First-principles data

Compound & Symmetry & System & Method & Remark & Ionization energy [eV] & expt. \\
\hline
Si (111) & - & film thickness: 18.8 Å, termination: H & HSE06@PBE & - & 5.04 & - \\
S3SeW2 & - & neutral antisite Se on the S sublattice (Se_S) (site 2 of 3) in a sheet, simulation box of 36 atoms & revPBE & doubtful & 5.09 & - \\
GeO4Sn (100) & P-42_1m, No. 113 & film thickness 6.9 Å & optB88-vdW & - & 8.19 & - \\
CaZn3O4 & Amm2 & (010) surface, 11.8 Å film & PBEsol+D3(BJ) & - & 5.28 & - \\
sodium tin sulfide Na4SnS4 & P-42_1c, No. 114 & (001) face, film thickness 3.5 Å & r2SCAN meta-GGA & - & 5.89 & - \\
WS3 & P4/ncc & sheet, 3 layers & DFT (PBE) & - & 5.84 & - \\
C & - & As substituting for C in a sheet, 1 in 32 & HSE06 hybrid DFT & doubtful & 4.81 & - \\
gallium arsenide GaAs & - & (110) face, film thickness 12.2 Å & r2SCAN+D3(BJ)+SOC & - & 5.15 & ionisation energy = 5.4 eV (single crystal, (110) face, cleaved surface, photoelectric yield spectra) \\
zinc telluride ZnTe & - & (10-10)-oriented film, thickness: approx. 11 Å & HSE06@PBE & - & 5.63 & - \\
S3Sb2 & R-3m, No. 166 & free-standing 2D crystal, 3-layer stack & HSE06@PBE & - & 5.70 & - \\
BiSbTe3 & - & sheet & DFT (PBEsol) & - & 5.14 & - \\
gallium aluminum phosphide GaAl2P3 & P3m1, No. 156 & (11-20) face, film thickness 7.7 Å & HSE06@PBE & - & 6.11 & - \\
rock salt AgCl (001) & Fm-3m, No. 225 & film thickness 5.4 Å & DFT (PBEsol) & - & 5.73 & AgCl (Fm-3m): ionisation energy = 6 eV (photoemission threshold) \\
indium gallium selenide InGaSe2 & P6_3mc, No. 186 & free-standing 2D crystal, layer count 1 & rSCAN & doubtful & 6.18 & - \\
Al2PSb (11-20) & R3m, No. 160 & film thickness 10.3 Å & DFT-LDA & - & 5.16 & - \\
potassium antimonide KSb & P2_1/c, No. 14 & (010) face, film thickness 7.1 Å & DFT (PBE) & - & 3.13 & - \\
rutile SnO2 & P42/mnm & (001) surface, 9.6 Å film & SCAN & - & 6.95 & SnO2 (rutile, P42/mnm): ionisation energy = 8.5 eV \\
hexagonal diamond Sn (0001) & - & film thickness: 7.7 Å, termination: H & DFT (PBE) & - & 4.67 & - \\
silver indium telluride AgInTe2 & R3m, No. 160 & (11-20) face, film thickness 4.4 Å & PW91 & - & 4.69 & - \\
silver copper oxide AgCu3O2 & Cmce, No. 64 & (110) face, film thickness 8.7 Å & r2SCAN+D4 & - & 5.54 & - \\
α-CuInSe2 (110) & - & film thickness 8.1 Å & DFT-LDA & - & 5.28 & CuInSe2 (I-42d): ionisation energy = 5.65 eV (single crystal, (011) face, photoelectron spectroscopy) \\
orthorhombic Sb2Se3 & - & free-standing 2D crystal, layer count 1 & DFT-LDA & - & 5.24 & Sb2Se3 (orthorhombic, Pbnm setting, Pnma): ionisation energy = 5.13 eV ((100) face, XPS valence band edge and secondary electron cut-off) \\
P2SiZn (11-20) & P3m1, No. 156 & film thickness 7.5 Å & DFT (PBEsol) & - & 5.19 & - \\
3R-WS2 & R3m & sheet, 1 layer & r2SCAN meta-GGA & - & 5.90 & WS2 (R3m): ionisation energy = 5.74 eV (film, 1 layer) \\
BiSbSeTe2 & C2/m, No. 12 & free-standing 2D crystal, layer count 1 & DFT-LDA & - & 5.36 & - \\
AsGa3P2 (11-20) & P3m1, No. 156 & film thickness 3.9 Å & DFT (PBEsol) & - & 5.45 & - \\
ZnSiN2 & R3m & (11-20) surface, 7.7 Å film & HSE06@PBE & - & 6.49 & - \\
3R-MoSe2 & R3m & sheet, 5 layers & HSE06@PBE & doubtful & 4.81 & - \\
lithium bismuth niobium oxide Li2BiNbO6 & R-3, No. 148 & (11-20) face, film thickness 5.3 Å & DFT (PBE) & - & 6.73 & - \\
Bi3SbSeTe5 & Cm, No. 8 & free-standing 2D crystal, 3-layer stack & DFT-LDA & doubtful & 4.93 & - \\
RbAu & Pm-3m & (110) surface, 8.9 Å film & DFT (PBE) & - & 3.74 & - \\
Al2As2GaP (11-20) & P3m1, No. 156 & film thickness 7.9 Å & r2SCAN+D3(BJ) & - & 5.63 & - \\